First-principles data

- Au3NbTe4 in P-43m: HSE06 clamped-ion dielectric permittivity ε(∞) 9.08, n 3.01, birefringence 0.000, sub-gap reflectivity R 0.252, electronic contribution to the polarizability 41.7 Å³ per formula unit
- MgV5O10 in P1: HSE06 clamped-ion dielectric permittivity ε(∞) 5.52, n 2.35, birefringence 0.412, sub-gap reflectivity R 0.162, electronic contribution to the polarizability 25.1 Å³ per formula unit
- Bi2O2Se in I4/mmm: r2SCAN clamped-ion dielectric permittivity ε(∞) 11.0, n 3.31, birefringence 0.414, sub-gap reflectivity R 0.287, electronic contribution to the polarizability 17.1 Å³ per formula unit, highest polar LO phonon frequency 513 1/cm [experiment: electronic permittivity 13.3 (single crystal, in the basal plane, infrared reflectivity fit)]
- hexagonal RbMnBr3 in P6_3cm, no. 185: r2SCAN+U+rVV10 and HSE06 clamped-ion dielectric permittivity ε(∞) 3.17, ε_ionic 5.29, n 1.78, birefringence 0.057, sub-gap reflectivity R 0.079, electronic contribution to the polarizability 15.4 Å³ per formula unit
- orthorhombic GaSbS3 in Pnma, no. 62: r2SCAN and r2SCAN+rVV10 clamped-ion dielectric permittivity ε(∞) 8.02, ε_ionic 26.2, n 2.83, birefringence 0.561, sub-gap reflectivity R 0.228, electronic contribution to the polarizability 19.0 Å³ per formula unit
- monoclinic Sr2MgTeO6 in C2/m, no. 12: r2SCAN clamped-ion dielectric permittivity ε(∞) 3.46, ε_ionic 10.9, n 1.86, birefringence 0.008, sub-gap reflectivity R 0.090, electronic contribution to the polarizability 13.4 Å³ per formula unit
- Rb2ZnP2Se6 in P-1: r2SCAN and r2SCAN+rVV10 clamped-ion dielectric permittivity ε(∞) 4.97, ε_ionic 2.55, n 2.23, birefringence 0.310, sub-gap reflectivity R 0.145, electronic contribution to the polarizability 42.6 Å³ per formula unit
- triclinic V3W(PO4)6 in P1, no. 1: HSE06 clamped-ion dielectric permittivity ε(∞) 3.60, n 1.90, birefringence 0.061, sub-gap reflectivity R 0.096, electronic contribution to the polarizability 49.2 Å³ per formula unit
- hexagonal Rb2ThF6 in P-62m, no. 189: HSE06 clamped-ion dielectric permittivity ε(∞) 2.22, n 1.49, birefringence 0.026, sub-gap reflectivity R 0.039, electronic contribution to the polarizability 10.8 Å³ per formula unit
- monoclinic SrCuAlSe3 in P2_1/m, no. 11: r2SCAN clamped-ion dielectric permittivity ε(∞) 6.95, ε_ionic 9.37, n 2.64, birefringence 0.265, sub-gap reflectivity R 0.203, electronic contribution to the polarizability 21.2 Å³ per formula unit
- scheelite-type NaIO4: HSE06 clamped-ion dielectric permittivity ε(∞) 2.84, n 1.69, birefringence 0.038, sub-gap reflectivity R 0.065, electronic contribution to the polarizability 7.60 Å³ per formula unit [experiment: refractive index 1.743 (powder, at 589 nm, along c, grain immersion in white light)]
- NbSeCl3 in P2/c: HSE06 clamped-ion dielectric permittivity ε(∞) 4.44, n 2.11, birefringence 0.367, sub-gap reflectivity R 0.127, electronic contribution to the polarizability 15.8 Å³ per formula unit
- orthorhombic LaTaO4 in Pbca, no. 61: r2SCAN (remark: has imaginary modes) clamped-ion dielectric permittivity ε(∞) 4.68, n 2.16, birefringence 0.074, sub-gap reflectivity R 0.135, electronic contribution to the polarizability 10.9 Å³ per formula unit, highest polar LO phonon frequency 914 1/cm [experiment: LaTaO4 (monoclinic P21/c): electronic permittivity 4.63 (ceramic, 300 K, infrared reflectivity fit)]
- MgNiSiO4 olivine: r2SCAN+U and HSE06 clamped-ion dielectric permittivity ε(∞) 3.11, ε_ionic 3.94, n 1.76, birefringence 0.003, sub-gap reflectivity R 0.076, electronic contribution to the polarizability 7.04 Å³ per formula unit
- monoclinic Al2Si2O7 in C2/c, no. 15: r2SCAN clamped-ion dielectric permittivity ε(∞) 2.71, ε_ionic 3.66, n 1.65, birefringence 0.014, sub-gap reflectivity R 0.060, electronic contribution to the polarizability 10.0 Å³ per formula unit [experiment: Al2Si2O7 (high-pressure phase): refractive index 1.757 (at 589 nm, mean index, synthesised above about 100 kbar, possible OH content)]
- orthorhombic MgCoPdO4 in Imma, no. 74: HSE06 clamped-ion dielectric permittivity ε(∞) 5.32, n 2.31, birefringence 0.469, sub-gap reflectivity R 0.156, electronic contribution to the polarizability 10.9 Å³ per formula unit